Computed values

ordered Cd₀.₅Zn₀.₅P₂ [F222] | PBEsol | electron effective mass m* 0.30 mₑ
CdMnSe₂ [I-42d] | PBE | net magnetic moment μ 0.00 μ_B/atom
Ir2Pd [I4/mmm], +0.8% biaxial strain in the (001) plane | PET-OMat-S (machine-learned potential) | total energy per atom referenced to zero strain 2.316 meV per atom | average in-plane stress (tensile positive) 3.114 GPa
ordered Ba₁.₅Sr₀.₅Bi [Immm], +1.5% biaxial strain parallel to (010) | PET-OMat-S (machine-learned potential) | V/N 46.2 Å³ per atom
Sr₂ZrSnO₆ [P4mm] | r2SCAN+rVV10 (remark: doubtful) | orientationally averaged effective hole mass (harmonic average) 1.365 mₑ
ordered ZnSe₀.₅Te₀.₅ [P3m1] | GLLB-SC | electron effective mass m* 0.11 mₑ
MoCrC₂ [P6₃/mmc], +0.5% biaxial strain parallel to (0001) | PBEsol (remark: doubtful: the average over energy may be far from the value at the Fermi level itself, and can even change the other way) | N(E) within ~0.2 eV of E_F 0.316 states/eV per atom
delafossite silver indium oxide [R-3m] | r2SCAN+D3(BJ) | calculated minimum vertical band gap 1.564 eV; vs experiment: smallest direct gap = 3.0 eV (3-layer polytype, powder, diffuse reflectance)
AgAlPCl [R3m] | PBE+D3(BJ) | ΔE_f -0.41 eV/atom
wurtzite magnesium telluride [P6₃mc], -1.2% biaxial strain parallel to (0001) | PBEsol (remark: without LO-TO splitting) | highest optical phonon frequency at Γ 268 cm⁻¹
GaVS₂Se₂ [P-4m2], -1.5% biaxial strain parallel to (001) | PBE+D3(BJ) | relative change in the (001) interplanar spacing 1.027 %
Ni₃Cu₅ [Cm], (001) plane strained biaxially by +2.25%, remaining dimensions unchanged | PBEsol | average in-plane stress (tensile positive) 8.498 GPa
ordered CsCl₀.₅Br₀.₅ [P4/mmm] | HSE06 | calculated electronic band gap 5.90 eV
Ni₃O₄ spinel | r2SCAN | N(E) within ~0.4 eV of E_F 0.585 states/eV per atom
Ba3Ti2NbO9 [Cmmm] | optB88-vdW (remark: doubtful) | N(E) within ~0.4 eV of E_F 0.192 states/eV per atom
α-magnesium bismuthide [P-3m1] | r2SCANh | calculated electronic band gap 0.59 eV; vs experiment: Mg3Bi2 (amorphous): optical gap = 0.15 eV (film, possibly lowered by composition fluctuations, optical measurements)
GeVCO₅ [P3₁] | PBE+U | length of lattice vector a 6.753 angstrom | lattice parameter c 6.357 angstrom
KBaHfBiO6 [F-43m], at 12 GPa | PBE | electron effective mass m* 0.37 mₑ
ordered In₀.₅Ga₀.₅Se [P6₃mc] | LDA | Voigt–Reuss–Hill shear modulus 18.39 GPa | isotropic Young's modulus in the Voigt–Reuss–Hill (VRH) scheme 47.43 GPa | single-crystal elastic constant C11 81.95 GPa | single-crystal elastic constant C12 28.52 GPa | single-crystal elastic constant C13 17.85 GPa
ordered AlP₀.₅As₀.₅ [R3m], P = 6 GPa | PBEsol | length of lattice vector a 3.856 angstrom | lattice parameter c 18.89 angstrom | density ρ 3.273 g/cc | mean NN distance 2.342 angstrom | smallest first-neighbour distance of phosphorus 2.321 angstrom | maximum first-shell bond length around phosphorus 2.342 angstrom
SrSc₂SnO₆ [R32] | LDA | V/N 12.3 Å³ per atom
W₂MoO₉ [Cmmm], +3% biaxial strain parallel to (001) | PBEsol | V/N 15.9 Å³ per atom
Sn₂CdSeTe₂ [P3m1] | PET-OMat-S (machine-learned potential) | softest optical mode frequency at q = 0 (negative if unstable) 41.70 cm⁻¹
open-framework silicon (Si24) | PBE | softest optical mode frequency at q = 0 (negative if unstable) 57.62 cm⁻¹
ReMoS₂Te₂ [P3m1], +1% biaxial strain parallel to (0001) | PBE+D3(BJ) | N(E) within ~0.2 eV of E_F 0.452 states/eV per atom | total energy per atom referenced to zero strain 1.824 meV per atom | average in-plane stress (tensile positive) 1.580 GPa
L10 MnGa [P4/mmm], +1% biaxial strain in the (001) plane | LDA | N(E) within ~0.2 eV of E_F 0.479 states/eV per atom | average v_F 5.022 10⁵ m/s | spin polarization P close to the Fermi level -29.79 % | maximum local spin moment 2.663 μB
GaB₃N₂As₂ [Pmm2] | PBE0@PBE | calculated electronic band gap 1.53 eV
Fe₃Au₃O₈ [R32] | AM05 | net magnetic moment μ 0.64 μ_B/atom
monoclinic MnSb₂S₄, +1.5% biaxial strain parallel to (001) | rev-vdW-DF2 | net magnetic moment μ 0.71 μ_B/atom
Cu₂FeSiTe₄ [Fmm2], +1.6% biaxial strain parallel to (001) | PBEsol | maximum local spin moment 2.824 μB | total energy per atom referenced to zero strain 2.575 meV per atom | average in-plane stress (tensile positive) 1.071 GPa
AgAuNi₂O₄ [P6₃/mmc] | PBE+U | length of lattice vector a 3.018 angstrom | lattice parameter c 24.35 angstrom
IrGe [Pnma] | PET-OMat-S (machine-learned potential) | V/N 16.0 Å³ per atom; vs experiment: volume = 15.37 Å³/atom (diffraction)